Calculated properties

Formula, Space group, Case, Method, Theoretical energy gap [eV], experiment
MnFeAl2, P4/mmm, "(100) in-plane biaxial strain of +2%, no out-of-plane cell relaxation", DFT (PBEsol), 0.0, -
PtNi, R-3m, -, LDA (VWN), 0.0, "Pt0.5Ni0.5 (alloy, disordered fcc, Fm-3m): band gap 0 eV (a metal, no gap)"
hexagonal MoP, -, +0.8% [1-100] uniaxial strain, DFT-LDA, 0.0, "unstrained MoP (P-6m2): band gap 0 eV (a metal, no gap)"
MgF2, Pbcn, -, DFT (PBEsol), 7.1, "MgF2 (P42/mnm): optical gap 11.8 eV (single crystal, approximate one-photon absorption edge)"